DFT results

rock-salt zinc sulfide by DFT-r2SCAN (remark: without LO-TO splitting) -> top optical phonon 83 cm⁻¹ [measured: ZnS (F-43m): highest zone-centre phonon 277 cm⁻¹ (Raman scattering at room temperature)]
trigonal HgCdSeTe in P3m1, under uniaxial strain of -0.5% in the [0001] direction by Stillinger-Weber (force field) (remark: without LO-TO splitting) -> top optical phonon 241 cm⁻¹
tetragonal MoSiAs in P4/nmm, fixed NbSiAs cell by DFT-PBE (remark: without LO-TO splitting) -> top optical phonon 414 cm⁻¹
MoSeTe in P-6m2, -4.5% biaxial strain in the (0001) plane, other dimensions held by DFT (LDA) (remark: without LO-TO splitting) -> top optical phonon 355 cm⁻¹
Sb2AlAs3 in I-4m2 by DFT-PBEsol (remark: without LO-TO splitting) -> top optical phonon 339 cm⁻¹
trigonal AlBNP in P3m1 by DFT-PBE (remark: without LO-TO splitting) -> top optical phonon 827 cm⁻¹
monoclinic GaAlIn₂Lu₂N₆ in Pm by MACE-MPA-0+D3(BJ) (machine-learned potential) (remark: without LO-TO splitting) -> top optical phonon 645 cm⁻¹
hexagonal GaMo₂ in P6₃/mmc by PET-MAD-S 1.6 (machine-learned potential) (remark: without LO-TO splitting) -> top optical phonon 277 cm⁻¹
hexagonal ZnCdK₂Sb₂ in P-6m2 by PET-MAD-S 1.6 (machine-learned potential) (remark: without LO-TO splitting) -> top optical phonon 192 cm⁻¹
tetragonal FeMn₂CGa in P4/mmm by PET-OMat-S (machine-learned potential) (remark: without LO-TO splitting) -> top optical phonon 679 cm⁻¹
Ge₂P₂Te, 2D sheet, in-plane εxx = εyy = -2.4% by DFT-PBEsol (remark: without LO-TO splitting) -> top optical phonon 385 cm⁻¹
dolomite-type SrB₂SnO₆, ε_biax = +2% in the (0001) plane by DFT-PBE (remark: without LO-TO splitting) -> top optical phonon 1167 cm⁻¹
HfNiSi in F-43m, at 16 GPa by DFT-r2SCAN (remark: without LO-TO splitting) -> top optical phonon 354 cm⁻¹
L12 Ni₃Pd in Pm-3m by DFT-PBEsol (remark: without LO-TO splitting) -> top optical phonon 275 cm⁻¹
InGaSb2 in Cm by PET-OMAD-S (machine-learned potential) (remark: without LO-TO splitting) -> top optical phonon 205 cm⁻¹
orthorhombic In₂TeS in Ima2 by PET-MAD-S 1.6 (machine-learned potential) (remark: without LO-TO splitting) -> top optical phonon 296 cm⁻¹